DFT results

r²SCAN0 gives Ni2Si (space group Pnma) a cell volume per atom of 10.4 Å³/atom. In the lab, it shows a volume of 10.92 Å³/atom (diffraction). r²SCAN0 predicts that L21 Fe2MnSi has a cell volume per atom of 13.3 Å³/atom. Experiment gives it a volume of 10.92 Å³/atom (diffraction). PBE0 predicts that PbBiO2Cl (space group Cmcm) has a cell volume per atom of 19.8 Å³/atom. Experimentally, PbBiO2Cl (Cmcm) has a volume of 19.49 Å³/atom (diffraction). rev-vdW-DF2 predicts that neodymium orthoferrite (NdFeO3) has a cell volume per atom of 11.9 Å³/atom. Measurements on NdFeO3 (Pnma) find a volume of 11.82 Å³/atom (293 K, diffraction). HSE06+D3 predicts that Eu3Sb4S9 (space group Pnma) has a cell volume per atom of 23.0 Å³/atom. As measured, it has a volume of 24.77 Å³/atom (diffraction). vdW-DF2 predicts that Magnéli phase V5O9 has a cell volume per atom of 10.7 Å³/atom. When it is measured, the volume is 9.99 Å³/atom (diffraction). revTPSS predicts that TlSe-type TlInTe2 has a cell volume per atom of 32.1 Å³/atom. When it is measured, the volume is 32.38 Å³/atom (diffraction). SCAN gives rutile GeO2 a cell volume per atom of 9.3 Å³/atom. As measured, it has a volume of 9.22 Å³/atom (diffraction).